Computed values

Sc6Co3IrSn2 [I4mm] | DFT (PBEsol) | near-Fermi-level density of states (DOS, window half-width ≈ 0.4 eV): 0.579 states/eV per atom | spin polarization around the Fermi energy: 5.41 % | arithmetic mean of the Voigt and Reuss shear moduli: 44.11 GPa | polycrystalline Young's modulus (Hill): 115.1 GPa | highest zone-center phonon frequency of the computed cell: 280.0 cm-1 | largest single-site spin moment (m_max): 0.328 μ_B
ScTiRh4Ge4 (scandium titanium rhodium germanide) [Cmmm, No. 65] | hybrid DFT (HSE06) | near-Fermi-level density of states (DOS, window half-width ≈ 0.4 eV): 0.388 states/eV per atom
intermetallic NiCuSn4 [P4/mmm, No. 123] | SevenNet-0 (machine-learned potential) | formation enthalpy: -0.10 eV/atom
YLaAl2O6 (yttrium lanthanum aluminum oxide) [R-3, No. 148] | mBEEF | calculated electronic band gap: 4.93 eV
SrZn2GaGe (strontium zinc gallium germanide) [Imm2, No. 44] | r2SCAN+rVV10 | near-Fermi-level density of states (DOS, window half-width ≈ 0.2 eV): 0.200 states/eV per atom
intermetallic Mn2FeNi [Pmm2, No. 25], at 6 GPa | DFT (r2SCAN) | unit-cell parameter a: 2.436 Å | b-axis length: 3.869 Å | unit cell dimension c: 4.255 Å | density: 9.294 g/cm3 | average nearest-neighbor distance: 2.385 Å | minimum distance from Ni to its nearest neighbors: 2.389 Å
SrAu6F8 (strontium gold fluoride) [R-3, No. 148] | DFT (r2SCAN) | volume per atom: 15.9 A^3/atom
intermetallic Ni6Au3Zn2Cu [C2/m, No. 12] | PET-OMat-S (machine-learned potential) | K0: 161 GPa
intermetallic TiNb2 [Cmmm, No. 65] | PET-OMat-S (machine-learned potential) (remark: without LO-TO splitting) | top zone-centre optical mode: 212 cm-1
Ca2Fe3CoSi4 (calcium iron cobalt silicide) [C222, No. 21] | rVV10 | formation enthalpy: -0.46 eV/atom
intermetallic Ti4NbCo5 [P4/mmm, No. 123] | DFT (PBEsol) | near-Fermi-level density of states (DOS, window half-width ≈ 0.2 eV): 0.969 states/eV per atom | spin polarization around the Fermi energy: 14.97 % | largest single-site spin moment (m_max): 0.815 μ_B
intermetallic Ti3Sn [Pm-3n, No. 223] | mBEEF | near-Fermi-level density of states (DOS, window half-width ≈ 0.2 eV): 1.611 states/eV per atom
K2ZrCl2I4 [C2/m, No. 12] | HLE16 | calculated electronic band gap: 1.95 eV
Hf2TiInC (hafnium titanium indium carbide) [P4/mmm, No. 123] | SG4 | formation enthalpy: -0.57 eV/atom
YSc2InN4 [I4/mmm] | GW (G0W0 from PBEsol) | calculated electronic band gap: 1.67 eV
ordered Mg0.25Hg0.5Zn0.25Se [R3m, No. 160], uniaxial strain ∥ [0001]: +1.6% | r2SCAN+SOC | volume per atom: 26.9 A^3/atom
Ba4Ca4GaSn3 [P1] | DFT (PBEsol) | near-Fermi-level density of states (DOS, window half-width ≈ 0.4 eV): 0.821 states/eV per atom | arithmetic mean of the Voigt and Reuss shear moduli: 10.86 GPa | polycrystalline Young's modulus (Hill): 27.88 GPa | highest zone-center phonon frequency of the computed cell: 170.8 cm-1 | enthalpy of mixing ΔH_mix from the C2/m end members BaCaGa and BaCaSn: -0.910 meV atom⁻¹ | Poisson's ratio (Voigt–Reuss–Hill average): 0.284
LaMnSbO6 [P312, No. 149], -3% (10-10) biaxial strain | PBEsol+SOC | magnetization M: 0.33 μB/atom
KBaSrO6I [R3, No. 146] | MACE-MPA-0 (machine-learned potential) | formation enthalpy: -1.83 eV/atom
Al2NP [Pmn21, No. 31] | PET-MAD-S 1.6 (machine-learned potential) | Debye temperature derived from elastic moduli: 656.9 K
ZrTi2SiO8 [Cmmm, No. 65] | DFT (r2SCAN) | volume per atom: 10.3 A^3/atom
Sc2ZrGaC [P4/mmm], on the lattice of Sc2TiGaC | DFT (r2SCAN) | average nearest-neighbor distance: 2.339 Å | ⟨dNN⟩ (Zr site, 2-fold coordination): 2.104 Å
intermetallic MnCo2In [Fm-3m, No. 225] | HSEsol (remark: doubtful) | K0: 104 GPa
KLiTe (potassium lithium telluride) [Pnma, No. 62] | DFT (PBEsol) | K0: 22 GPa
half-Heusler titanium nickel tin [F-43m, No. 216] | PET-OMAD-S (machine-learned potential) | volume per atom: 16.9 A^3/atom [experimental value: volume 17.44 Å³/atom (diffraction)]
Ga2STe2 [Imm2] | HISS | volume per atom: 28.8 A^3/atom
CsSrI3 (cesium strontium iodide) [Cmcm, No. 63] | RS-DDH | calculated electronic band gap: 6.02 eV
HgZnSi2P4 [I-4] | DFT (PBEsol) | second-order elastic constant C13: 68.26 GPa | second-order elastic constant C33: 129.6 GPa | second-order elastic constant C44: 63.32 GPa | Poisson's ratio (Voigt–Reuss–Hill average): 0.269 | polycrystalline longitudinal elastic wave velocity vl: 5.723 km/s | shear sound speed (polycrystalline): 3.218 km/s
intermetallic Ag3Al [P-6m2, No. 187] | PET-OMAD-S (machine-learned potential) | arithmetic mean of the Voigt and Reuss shear moduli: 30.11 GPa | polycrystalline Young's modulus (Hill): 82.78 GPa | second-order elastic constant C11: 150.0 GPa | second-order elastic constant C12: 98.08 GPa | second-order elastic constant C13: 80.43 GPa | second-order elastic constant C33: 171.8 GPa
ordered Hf0.5Zr0.5B2 [P6/mmm, No. 191] | mBEEF | volume per atom: 9.9 A^3/atom
Os4Si3Ge [R3] | hybrid DFT (HSE06) | calculated electronic band gap: 1.07 eV
intermetallic Nb3Co [Fm-3m, No. 225] | hybrid DFT (HSE06) | volume per atom: 15.7 A^3/atom